AuCuNiSn [F-43m, No. 216] / AM05 / V/N: 15 Å^3/atom
TiTaAl2 [Amm2, No. 38], (010) plane strained biaxially by -1% / GGA-PBEsol / V/N: 16 Å^3/atom
Hf3VS8 [P-3m1, No. 164], (0001) plane strained biaxially by +2% / rVV10 / V/N: 22 Å^3/atom
VW2 [Fmmm], -0.8% biaxial strain in the (001) plane / RPBE / V/N: 15 Å^3/atom
inverse perovskite La3InN, (001) plane strained biaxially by +1.2% / PET-MAD-S 1.6 (machine-learned potential) / V/N: 27 Å^3/atom; vs experiment: unstrained La3InN (Pm-3m): volume 26.96 Å³/atom (diffraction)
Li2ClF [P4/mmm, No. 123] / GGA-PBE / V/N: 13 Å^3/atom
W4Mo3 [C2/m, No. 12], +1.5% [001] uniaxial strain / GGA-PBEsol / V/N: 16 Å^3/atom
Nb4VSe8 [P63/mmc], at 2 GPa / r²SCAN / V/N: 20 Å^3/atom
Sn2PbSi [P-4m2, No. 115] / PET-MAD-S 1.6 (machine-learned potential) / V/N: 33 Å^3/atom
MoReTe4 [P-6m2, No. 187], pressure: 0.5 GPa / rVV10 / V/N: 26 Å^3/atom
YGaAl2N4 [P-42m, No. 111] / PET-OMAD-S (machine-learned potential) / V/N: 12 Å^3/atom
LaScO3 [P3m1] / GGA-PBE / V/N: 14 Å^3/atom; vs experiment: LaScO3 (Pnma): volume 13.31 Å³/atom (diffraction)